With PBEsol, we obtain for Se2 Te1 Zn3 [Imm2] ((001) biaxial strain, ε = -1.5%) (remark: doubtful) a total (electronic + ionic) dielectric constant of 10.8. With r²SCAN, we obtain for Br2 I4 In1 Rb2 Sc1 [P-1] a total (electronic + ionic) dielectric constant of 13.3. Calculations on Al2 Ga1 O7 P1 [Cm] with HSE06+BSE yield a binding energy Eb of the lowest-energy direct exciton of 0.596 eV, an EX (lowest bright state) of 6.099 eV and a RI at 589 nm (incl. excitons) of 1.747. With HSE06+BSE, we obtain for CsNa2BiBr6 [R3] (+1.2% biaxial strain in the (0001) plane) a binding energy Eb of the lowest-energy direct exciton of 1.271 eV, an EX (lowest bright state) of 3.340 eV and a RI at 589 nm (incl. excitons) of 2.137. With r²SCAN, we obtain for Ba1 S1 Se2 [P-42_1m] (-1% [100] uniaxial strain) (remark: without LO-TO splitting) a highest Γ-point phonon frequency of 366 cm^-1. With PBEsol, we obtain for TaIrNi [Imm2] a ΔHf of -0.43 eV per atom. With PBEsol, we obtain for K2 Li1 Na1 Se4 Zn2 [C222] a total (electronic + ionic) dielectric constant of 13.7. With r²SCAN, we obtain for CuGePTe [R3m] a density of states within about 0.2 eV of the Fermi energy of 0.291 states/eV per atom and a Fermi-surface average of vF of 4.302 10⁵ m/s. Calculations on O3 Sb1 Sc1 [R3m] with CHGNet 0.3.0 (machine-learned potential) yield an elastic Debye temperature θD of 193.1 K. Calculations on F4 H2 K1 Tl1 [I422] with r²SCAN yield a V/N of 14.4 Å³/atom. Calculations on I6 Li1 Mg2 Na1 [Cm] with r2SCAN0 yield a calculated Eg of 5.35 eV. With PBEsol+D3(BJ), we obtain for B4 P3 Sb1 [P3m1] (under uniaxial strain of +1% in the [1-100] direction, other dimensions fixed) a total energy per atom referenced to zero strain of 1.114 meV per atom and a uniaxial stress (tension positive) of 2.885 GPa. Calculations on cerium oxyselenide (Ce2O2Se) [P-3m1] with PBEsol yield a density of states within about 0.2 eV of the Fermi energy of 2.217 states/eV per atom, a spin polarization ratio near the Fermi energy of 88.73 % and a largest atomic spin magnetic moment of 0.858 μ_B. Calculations on chalcostibite copper antimony disulfide ((100) biaxial strain, ε = +1.2%) with r²SCAN yield a V/N of 21.4 Å³/atom. Experiment gives unstrained CuSbS2 (Pnma) a volume of 20.70 Å³/atom (diffraction). With SevenNet-l3i5 (machine-learned potential), we obtain for tungsten digermanide (WGe2) [I4/mmm] ((001) biaxial strain, ε = +1%) a total energy per atom referenced to zero strain of 3.164 meV per atom and a direction-averaged in-plane stress σip (positive for tension) of 3.203 GPa. With PBEsol, we obtain for C2 Ta1 Ti3 [Pm] (in the unit cell of HfTi3C2) an electron-phonon mass enhancement parameter λ of 0.576 and an electronic mean free path at T = 300 K of 3.591 nm. With r²SCAN, we obtain for Ca2 N4 Se1 Sr6 [R3m] ((0001) biaxial strain, ε = -0.8%) (remark: without LO-TO splitting) a highest Γ-point phonon frequency of 454 cm^-1. With PET-OMAD-S+D3(BJ) (machine-learned potential), we obtain for Na6Al2AsP3 [Cm] a vt (polycrystal) of 2.581 km s⁻¹ and an elastic Debye temperature θD of 310.4 K. With PBEsol, we obtain for alpha-beryllia (under uniaxial strain of +2% in the [1-100] direction, other dimensions fixed) (remark: without LO-TO splitting) a highest Γ-point phonon frequency of 857 cm^-1. In experiments on unstrained BeO (bromellite, P63mc), the highest zone-centre phonon is 1097 cm⁻¹ (Raman). Calculations on Pd1 Si1 Y2 [Amm2] with r²SCAN yield an electron-phonon mass enhancement parameter λ of 0.275 and an electronic mean free path at T = 300 K of 5.927 nm. With SevenNet-0 (machine-learned potential), we obtain for Al2 Ge2 O7 [C2/m] a ΔHf of -2.22 eV per atom. With HSE06, we obtain for As2 In3 P1 [Imm2] a calculated Eg of 0.69 eV. As measured, As2 In3 P1 (alloy, F-43m) has a band gap of 0.7 eV (0 K, transmission edge and photoluminescence). With TASK, we obtain for Ga2 Mg1 Zr1 [P4/mmm] a density of states within about 0.2 eV of the Fermi energy of 0.263 states/eV per atom and a Fermi-surface average of vF of 8.026 10⁵ m/s. With r2SCAN+SOC, we obtain for Mg5Cu3 [Cmmm] a calculated Eg of 0.00 eV. With r²SCAN, we obtain for Be1 S1 Se1 Te1 Zn2 [C2] an average high-frequency dielectric constant of 6.413 and a polarization-averaged long-wavelength refractive index of 2.532. With PBEsol, we obtain for Al2 B2 In1 N5 [Imm2] (+1.5% [001] uniaxial strain) a total energy per atom referenced to zero strain of 2.202 meV per atom and a uniaxial stress (tension positive) of 5.198 GPa. With DD-r2SCANH, we obtain for indium vanadate (InVO4) [Cmcm] ((100) biaxial strain, ε = -0.75%) a calculated Eg of 5.87 eV. With r²SCAN, we obtain for S1 Sn7 Te6 [R-3m] a V/N of 31.1 Å³/atom. With r²SCAN, we obtain for Nb1 Ta1 [Fd-3m] a V/N of 18.1 Å³/atom. Calculations on S2 Se5 Te1 W4 [Cm] with optB88-vdW yield a ΔHf of -0.58 eV per atom. Calculations on As1 Cl1 Te1 [P3m1] with rVV10 yield an electron effective mass m* of 0.20 m0. With PBE0, we obtain for Al4 As5 Ga4 P3 [Cm] a V/N of 21.9 Å³/atom.